Simulation summary

1. HfTiO4 (space group P21), +0.5% uniaxial strain along [100]: DFT (PBE) longest center-to-vertex distance in the Ti coordination polyhedron 2.254 angstrom, mean transverse normal strain -0.119 %
2. Eu3Ga2As4 (space group C2/c, no. 15): PBE+U maximum atom-resolved spin moment 6.740 μ_B
3. Ac3Si (space group P63/mmc): r2SCAN meta-GGA V/N 34.5 A^3/atom
4. Eu2STe (space group P4/mmm), +2% uniaxial strain along [001]: MACE-MPA-0 (machine-learned potential) V/N 31.0 A^3/atom
5. KBBF (KBe2BO3F2) (space group R32, no. 155), -2.25% biaxial strain parallel to (0001): r2SCAN meta-GGA average electron effective mass 0.59 m_e
6. Mn3InC (space group Pm-3m, no. 221): DFT (PBEsol) V/N 11.5 A^3/atom
7. Li4CaCdSi2 (space group R-3m): DFT (PBE) average DOS within approximately ±0.2 eV of the Fermi level 0.210 states/eV per atom
8. HfTi3Si4 (space group Pm, no. 6), +1.5% biaxial strain parallel to (001): DFT (PBE) V/N 15.8 A^3/atom
9. ScTeCl, two-dimensional crystal, uniaxial strain of +2% parallel to the shortest primitive vector, no Poisson relaxation: PW91 calculated direct band gap 2.078 eV
10. demicheleite-(Cl) (BiSCl) (space group Pnma), +3% biaxial strain in the (001) plane: DFT-LDA V/N 24.1 A^3/atom; vs experiment: unstrained BiSCl (Pnma): volume 25.79 Å³/atom (diffraction)
11. PdPtTe2 (space group P-3m1, no. 164): SevenNet-0 (machine-learned potential) V/N 22.4 A^3/atom
12. La2CrAlO6 (space group R-3, no. 148): PET-OMat-S (machine-learned potential) compression modulus 173 GPa